r²SCAN run on B2 iron rhodium (space group Pm-3m) finished: volumetric expansion from zero-point vibrations relative to the static lattice = 0.38 % of volume, equilibrium volume at 300 K = 13.52 Å³ per atom, theoretical density at a temperature of 300 K = 9.75 g/cm³, B_static = 215 GPa, B(0 K) = 212 GPa, B(300 K) = 207 GPa; vs expt.: volume 13.41 Å³/atom (diffraction)
r²SCAN run on D022 titanium trialuminide finished: volumetric expansion from zero-point vibrations relative to the static lattice = 0.67 % of volume, equilibrium volume at 300 K = 15.84 Å³ per atom, theoretical density at a temperature of 300 K = 3.38 g/cm³, B_static = 115 GPa, B(0 K) = 113 GPa, B(300 K) = 111 GPa; vs expt.: density 3.4 g/cm³, bulk modulus 105.6 GPa (tI8, polycrystal, average of single-crystal constants)
r²SCAN run on ScTe (space group P63/mmc) finished: volumetric expansion from zero-point vibrations relative to the static lattice = 0.48 % of volume, equilibrium volume at 300 K = 25.74 Å³ per atom, theoretical density at a temperature of 300 K = 5.57 g/cm³, B_static = 67 GPa, B(0 K) = 66 GPa, B(300 K) = 64 GPa; vs expt.: volume 24.71 Å³/atom (293 K, diffraction); ScTe (hexagonal, P63/mmc): density 5.65 g/cm³ (298 K)
r²SCAN run on B2 IrAl (space group Pm-3m) finished: volumetric expansion from zero-point vibrations relative to the static lattice = 0.41 % of volume, equilibrium volume at 300 K = 13.52 Å³ per atom, theoretical density at a temperature of 300 K = 13.46 g/cm³, B_static = 250 GPa, B(0 K) = 246 GPa, B(300 K) = 242 GPa; vs expt.: density 13.709 g/cm³ (X-ray)
r²SCAN run on Ti7NbN8 (space group Fm-3m) finished: volumetric expansion from zero-point vibrations relative to the static lattice = 0.74 % of volume, equilibrium volume at 300 K = 9.75 Å³ per atom, theoretical density at a temperature of 300 K = 5.75 g/cm³, B_static = 298 GPa, B(0 K) = 291 GPa, B(300 K) = 287 GPa
r²SCAN run on Co21Ge2B6 (space group Fm-3m) finished: volumetric expansion from zero-point vibrations relative to the static lattice = 0.77 % of volume, equilibrium volume at 300 K = 9.79 Å³ per atom, theoretical density at a temperature of 300 K = 8.46 g/cm³, B_static = 233 GPa, B(0 K) = 225 GPa, B(300 K) = 218 GPa
r²SCAN run on Ti3GaC2 (space group P6_3/mmc) finished: volumetric expansion from zero-point vibrations relative to the static lattice = 0.62 % of volume, equilibrium volume at 300 K = 12.60 Å³ per atom, theoretical density at a temperature of 300 K = 5.21 g/cm³, B_static = 171 GPa, B(0 K) = 167 GPa, B(300 K) = 164 GPa
r²SCAN run on Cu3Au-type ZrIr3 finished: volumetric expansion from zero-point vibrations relative to the static lattice = 0.23 % of volume, equilibrium volume at 300 K = 15.57 Å³ per atom, theoretical density at a temperature of 300 K = 17.80 g/cm³, B_static = 288 GPa, B(0 K) = 286 GPa, B(300 K) = 281 GPa; vs expt.: volume 15.33 Å³/atom (diffraction)
r²SCAN run on Mg4Ir7As6 (space group Im-3m) finished: volumetric expansion from zero-point vibrations relative to the static lattice = 0.39 % of volume, equilibrium volume at 300 K = 15.89 Å³ per atom, theoretical density at a temperature of 300 K = 11.63 g/cm³, B_static = 173 GPa, B(0 K) = 170 GPa, B(300 K) = 165 GPa; vs expt.: volume 15.53 Å³/atom (diffraction)
r²SCAN run on eta-manganese(II) nitride finished: volumetric expansion from zero-point vibrations relative to the static lattice = 0.91 % of volume, equilibrium volume at 300 K = 10.73 Å³ per atom, theoretical density at a temperature of 300 K = 5.97 g/cm³, B_static = 135 GPa, B(0 K) = 131 GPa, B(300 K) = 129 GPa
r²SCAN run on Pd4Se (space group P-42_1c) finished: volumetric expansion from zero-point vibrations relative to the static lattice = 0.42 % of volume, equilibrium volume at 300 K = 16.04 Å³ per atom, theoretical density at a temperature of 300 K = 10.45 g/cm³, B_static = 148 GPa, B(0 K) = 145 GPa, B(300 K) = 138 GPa; vs expt.: density 10.74 g/cm³ (pycnometry)
r²SCAN run on ordered TiGe0.25Si1.75 (space group I2_12_12_1) finished: volumetric expansion from zero-point vibrations relative to the static lattice = 0.65 % of volume, equilibrium volume at 300 K = 14.36 Å³ per atom, theoretical density at a temperature of 300 K = 4.44 g/cm³, B_static = 143 GPa, B(0 K) = 139 GPa, B(300 K) = 136 GPa